Calculated properties

compound  space group  system  functional  result  experimental value
tetragonal Ir2Pd  I4/mmm, tetragonal  +1.6% equibiaxial strain in (001)  DFT (PBEsol)  density of states within about 0.2 eV of the Fermi level 1.254 states/eV per atom; mean Fermi velocity 4.184 10⁵ m/s; energy relative to the unstrained cell 9.520 meV/atom; mean in-plane stress, positive in tension 6.712 GPa  -
monoclinic Cr4TiVC4  C2/m, monoclinic  at the lattice parameters of Cr4HfVC4  DFT (PBE)  density of states within about 0.2 eV of the Fermi level 0.844 states/eV per atom; spin polarisation near the Fermi level 36.09 %; largest spin moment on one atom 0.795 μB  -
tetragonal Sr2MnAlO6  P4/mmm, tetragonal  -  revPBE  density of states within about 0.2 eV of the Fermi level 0.552 states/eV per atom; spin polarisation near the Fermi level 63.33 %; largest spin moment on one atom 1.941 μB  -
Cr2Se3  R-3  +1.5% uniaxial strain along [0001]  DFT (PBEsol)  density of states within about 0.2 eV of the Fermi level 0.144 states/eV per atom; largest spin moment on one atom 2.538 μB; energy relative to the unstrained cell 0.801 meV/atom; uniaxial stress, positive in tension 0.977 GPa  unstrained Cr2Se3 (R-3): ordered moment 2.6 μB (for Cr, 6.5 K, quoted from the magnetic structure study of Adachi et al.)
Sn3Si2C  I-4m2  -  DFT (LDA)  density of states within about 0.2 eV of the Fermi level 0.095 states/eV per atom; shear modulus (Hill average) 41.98 GPa; Young's modulus (Hill average) 107.0 GPa; elastic constant C11 137.0 GPa; elastic constant C12 43.26 GPa; elastic constant C13 57.52 GPa  -
NbP  P-6m2  on the lattice of MoP  LDA+SOC  density of states within about 0.2 eV of the Fermi level 0.297 states/eV per atom; mean Fermi velocity 3.676 10⁵ m/s  -
L10 NiFe  P4/mmm, tetragonal  -  DFT (PBEsol)  density of states within about 0.2 eV of the Fermi level 0.645 states/eV per atom; mean Fermi velocity 4.606 10⁵ m/s; spin polarisation near the Fermi level -43.96 %; largest spin moment on one atom 2.675 μB  Fe0.5Ni0.5 (alloy, Fm-3m): ordered moment 2.6 μB (for Fe, neutron diffraction and magnetometry)
monoclinic ReWS4  Pm, monoclinic  -  DFT (PBE)  density of states within about 0.2 eV of the Fermi level 0.447 states/eV per atom  -